Calculated properties

[MS2] As₃Sn₄ in R3̄m: atomic volume = 24.4 Å³/atom; vs observed: volume = 24.76 Å³/atom (diffraction)